First-principles data

Li2PdO2 (Immm), +3% biaxial strain in the (100) plane, other dimensions held | RPBE (remark: without LO-TO splitting) | maximum zone-center phonon frequency (no LO-TO splitting) 508 1/cm
BaFLiTe (P4/nmm) | PBEsol (remark: without LO-TO splitting) | maximum zone-center phonon frequency (no LO-TO splitting) 368 1/cm
LiZnP (F-43m) | PBEsol (remark: without LO-TO splitting) | maximum zone-center phonon frequency (no LO-TO splitting) 379 1/cm; vs observed: highest zone-centre phonon 363 cm⁻¹ (Raman scattering)
Ag3Sn2Zn3 (Pmm2) | PET-MAD-S 1.6 (machine-learned potential) (remark: doubtful: it relaxed to a cell whose proportions differ from the given one's by over 8%; without LO-TO splitting) | maximum zone-center phonon frequency (no LO-TO splitting) 169 1/cm
Si11Sn (P-4m2), +3% biaxial strain in the (001) plane, other dimensions held | PBEsol (remark: without LO-TO splitting) | maximum zone-center phonon frequency (no LO-TO splitting) 464 1/cm
H2MgO2, two-dimensional crystal | PBEsol+U (remark: without LO-TO splitting) | maximum zone-center phonon frequency (no LO-TO splitting) 3838 1/cm
Ga2In2SSe3 (P3m1) | PBEsol+D3 (remark: without LO-TO splitting) | maximum zone-center phonon frequency (no LO-TO splitting) 302 1/cm
Li6SiTe (Pmmm) | PET-MAD-S 1.6 (machine-learned potential) (remark: without LO-TO splitting) | maximum zone-center phonon frequency (no LO-TO splitting) 471 1/cm
SiSn (P63mc) | WC (remark: without LO-TO splitting) | maximum zone-center phonon frequency (no LO-TO splitting) 344 1/cm
Ca2HfSnO6 (Amm2) | MACE-MPA-0 (machine-learned potential) (remark: without LO-TO splitting) | maximum zone-center phonon frequency (no LO-TO splitting) 771 1/cm
CPRu (Pmm2) | MACE-MPA-0 (machine-learned potential) (remark: without LO-TO splitting) | maximum zone-center phonon frequency (no LO-TO splitting) 517 1/cm
GeO4Si (Pmn21) | rigid-ion Morse (force field) (remark: without LO-TO splitting) | maximum zone-center phonon frequency (no LO-TO splitting) 1003 1/cm